Calculated properties

At the GFN1-xTB (tight binding) level, AlB3N3P (space group Cm) shows a volume of 10.3 Å³/atom.
At the rev-vdW-DF2 level, HfGeTe4 (space group Cmc21) (-0.75% biaxial strain in the (010) plane) shows a volume of 30.0 Å³/atom. In the lab, unstrained HfGeTe4 (Cmc21) shows a volume of 29.03 Å³/atom (290 K, diffraction).